| Formula | Space group | System | Method | Remark | Result | experiment |
|---|---|---|---|---|---|---|
| Mn3NP | Cmcm | spins ferromagnetic | LDA | - | magnetic moment 1.15 μB/atom | - |
| ScAuS2 | R-3m | - | PET-OMat-S (machine-learned potential) | - | E_form -0.93 eV/atom | - |
| Mg4Pt2GaPb | P-6m2 | on the lattice of Mg4Pt2GaGe | HSE06 | - | theoretical bandgap energy 0.00 eV | - |
| cubic LaAlO₃ | Pm-3m | (001)-plane biaxial strain: -1% | SevenNet-0 (machine-learned potential) | - | V/N 10.9 Å³ per atom | unstrained LaAlO3 (Pm-3m): volume 11.08 Å³/atom (diffraction) |
| Bi2 Li2 Th1 | P-3m1 | at a pressure of 2 GPa | TM | - | average electron effective mass 0.29 m₀ | - |
| MnSn2 | I4/mmm | - | PBEsol+SOC | not the ground state | theoretical bandgap energy 0.00 eV | - |
| Al6 Mo1 Nb1 | P4/mmm | under uniaxial strain of -4.5% in the [001] direction, other dimensions fixed | r2SCAN | - | density of states within about 0.2 eV of the Fermi energy 0.421 states/eV per atom; strain energy Es 28.74 meV/atom; applied uniaxial stress (σ > 0 for tension) -14.10 GPa | - |
| Co3 S2 Ti2 | R-3m | same cell size and shape as Co₃Sn₂S₂ | PBEsol | - | density of states within about 0.2 eV of the Fermi energy 0.863 states/eV per atom; spin polarisation of the electronic states near the Fermi level 24.35 %; largest local magnetic moment (spin contribution) 0.371 Bohr magnetons | - |
| Mn1 O3 Ti1 | R3c | (0001)-plane biaxial strain: -0.8% | r2SCAN | - | theoretical bandgap energy 1.56 eV | - |
| Al1 Mn1 Pd6 | P4/mmm | - | PBEsol+SOC | - | magnetic moment 0.51 μB/atom | - |
| C₂₀H₂₀AsF₆O₄S₁₂ | P-1 | at a pressure of 3 GPa | PBEsol+D3(BJ) | - | density of states within about 0.4 eV of the Fermi energy 0.066 states/eV per atom | - |
| Au1 Ca2 Cl1 O2 | R-3m | (0001)-plane biaxial strain: +2% | MS0 | - | average electron effective mass 0.55 m₀ | - |
| Pt3Ag5 | Cmmm | - | PET-MAD-S 1.6 (machine-learned potential) | - | elastic-constant Debye temperature TD 213.6 K | - |
| Rh1 Ta1 | P4/nmm | - | PET-OMat-S (machine-learned potential) | - | bulk modulus B 206 GPa | - |
| WOs2Ni | P4/mmm | on the lattice of WFe2Ni | LDA | - | magnetic moment 0.00 μB/atom | - |
| SrCoAl2 | P21/m | - | HSE06 | - | density of states within about 0.4 eV of the Fermi energy 0.469 states/eV per atom | - |